Calculated properties

Na<sub>2</sub>H<sub>4</sub>NiSe<sub>2</sub>O<sub>10</sub> (space group P-1), (100) in-plane biaxial strain of -1%
functional: mBJ
calculated bandgap energy: 5.05 eV

Cu3Au-type Ni<sub>3</sub>In
functional: GGA-PBE
calculated bandgap energy: 0.00 eV
experimental value: Ni3In (P63/mmc): band gap 0 eV (a metal, no gap)

AgPO<sub>3</sub> (space group Fd-3m)
functional: HSE
calculated bandgap energy: 2.05 eV

face-centered cubic Zr
functional: GGA-PBEsol
calculated bandgap energy: 0.00 eV
experimental value: Zr (P63/mmc): band gap 0 eV (a metal, no gap)

B1 ZnO, +2% uniaxial strain parallel to [110]
functional: PW91
calculated bandgap energy: 0.71 eV
experimental value: unstrained ZnO (P63mc): band gap 3.2 eV (300 K)

ZnSiO<sub>3</sub> (space group Ibam), -1% uniaxial strain parallel to [010]
functional: GGA-PBEsol
calculated bandgap energy: 3.42 eV

ordered In<sub>0.5</sub>Ga<sub>0.5</sub>S<sub>0.5</sub>Se<sub>0.5</sub> (space group R3m), (0001) in-plane biaxial strain of +1.6%
functional: PBE+D3
calculated bandgap energy: 0.36 eV

Zn2CdTe3 (space group Cmc21)
functional: HSE06@PBE
calculated bandgap energy: 1.83 eV

Sr<sub>2</sub>TiSnO<sub>6</sub> (space group I4/m), +1% uniaxial strain parallel to [110]
functional: vdW-DF-C09
calculated bandgap energy: 2.85 eV

Al<sub>2</sub>ScIn<sub>3</sub>N<sub>6</sub> (space group C2)
functional: HSE
calculated bandgap energy: 2.76 eV

monoclinic HfO<sub>2</sub>
functional: HSE06@PBE
calculated bandgap energy: 5.91 eV
experimental value: band gap 5.7 eV (monoclinic)

RbKMg2F6 (space group P4/mmm), -0.8% biaxial strain in the (001) plane
functional: HSE06@PBE
calculated bandgap energy: 9.64 eV

Au<sub>2</sub>Pb (space group Fd-3m), (110) in-plane biaxial strain of +1.2%
functional: r²SCAN
calculated bandgap energy: 0.00 eV
experimental value: unstrained Au2Pb (Fd-3m): band gap 0 eV (a metal, no gap)

rock salt AgBr (space group Fm-3m), under 3 GPa pressure
functional: GW (G₀W₀@PBE)
calculated bandgap energy: 1.78 eV
experimental value: AgBr (Fm-3m) at ambient pressure: band gap 2.5 eV (powder, UV-vis diffuse reflectance)

Bi2O2S (space group I4/mmm)
functional: HSEsol
calculated bandgap energy: 1.44 eV

GeS2 (space group P42/nmc)
functional: DFT-LDA
calculated bandgap energy: 0.82 eV
experimental value: GeS2 (phase not stated): band gap 3.4 eV

scheelite-type YTaO<sub>4</sub>
functional: GW (G₀W₀@PBE)
calculated bandgap energy: 6.09 eV
experimental value: YTaO4 (P2/c): optical gap 5.1 eV (at an unstated temperature, from absorption and luminescence, on a powder)

ordered RbTa<sub>0.5</sub>Nb<sub>0.5</sub>O<sub>3</sub> (space group Pmm2)
functional: GGA-PBE
calculated bandgap energy: 2.27 eV

BiSbO<sub>4</sub> (space group P-1), under 5 GPa pressure
functional: HSEsol
calculated bandgap energy: 3.41 eV

TiSiC<sub>2</sub> (space group P6<sub>3</sub>mc)
functional: PBE0
calculated bandgap energy: 2.73 eV

LiBr, two-dimensional crystal, +3.2% in-plane biaxial strain
functional: HSE06@PBE
calculated bandgap energy: 6.26 eV

B1 RbH, (001) in-plane biaxial strain of +0.75%
functional: GW (G₀W₀@PBE)
calculated bandgap energy: 5.12 eV
experimental value: unstrained RbH (Fm-3m): band gap 4.91 eV (powder, optical transmission)

In<sub>2</sub>GaAs<sub>3</sub> (space group Imm2), same cell size and shape as In<sub>2</sub>GaP<sub>3</sub>
functional: HSE
calculated bandgap energy: 1.32 eV

ordered CuGa<sub>0.5</sub>Al<sub>0.5</sub>O<sub>2</sub> (space group P-3m1), -1% uniaxial strain parallel to [11-20]
functional: PBE0
calculated bandgap energy: 3.63 eV
experimental value: unstrained CuGa0.5Al0.5O2 (alloy, R-3m): band gap 2.84 eV (optical absorption)